DFT results

hcp titanium, shear strain of +1.5% between the [11-20] and [1-100] directions by r2SCAN → theoretical band gap 0.00 eV [experimental value: unstrained Ti (P63/mmc): band gap = 0 eV (a metal, no gap)]